Calculated properties

TcCl3 (P-62m, hexagonal) by r2SCAN+rVV10 => V/N 23.2 Å^3/atom [experiment: TcCl3 (C2/m): volume = 21.35 Å³/atom (100 K, diffraction)]
SnAlCuS4 (I-4, tetragonal) by DFT-r2SCAN => V/N 21.8 Å^3/atom
ScNaGe2O6 (Pmc21, orthorhombic), no spin by DFT-r2SCAN => V/N 9.7 Å^3/atom [experiment: ScNaGe2O6 (C2/c): volume = 12.38 Å³/atom (293 K, diffraction)]
Li7CuF9 (Fmm2) by DFT-r2SCAN => V/N 8.8 Å^3/atom
Si2H6O2 (P21, monoclinic) by r2SCAN+D4 => V/N 11.3 Å^3/atom
AgNa2As (Cmcm, orthorhombic) by r2SCAN+rVV10 => V/N 22.3 Å^3/atom [experiment: AgNa2As (C2221): volume = 22.60 Å³/atom (diffraction)]
BiPbNi8 (Cm, monoclinic) by r2SCAN+rVV10 => V/N 14.6 Å^3/atom
Hf3N4 (P-43m, cubic) by DFT-PBE => V/N 16.8 Å^3/atom [experiment: Hf3N4 (I-43d): volume = 10.75 Å³/atom (diffraction)]
GaScBi2O6 (Pm, monoclinic) by r2SCAN+rVV10 => V/N 13.7 Å^3/atom
AcBiFe2O6 (Pmc21) by r2SCAN+rVV10 => V/N 12.5 Å^3/atom
OsNi2Re2W (P21/m, monoclinic) by DFT-r2SCAN => V/N 13.4 Å^3/atom
Mo6AgTe6 (C2/m, monoclinic) by DFT-PBE => V/N 27.6 Å^3/atom [experiment: volume = 24.63 Å³/atom (diffraction)]
PbPt8Re (P4/m, tetragonal) by DFT-PBE => V/N 16.3 Å^3/atom
UOs2P2 (I4/mmm) by DFT-r2SCAN => V/N 15.8 Å^3/atom
Li3BiN2 (P-3m1) by DFT-r2SCAN => V/N 10.8 Å^3/atom
AgLuTe2 (P-421m, tetragonal) by r2SCAN+rVV10 => V/N 28.2 Å^3/atom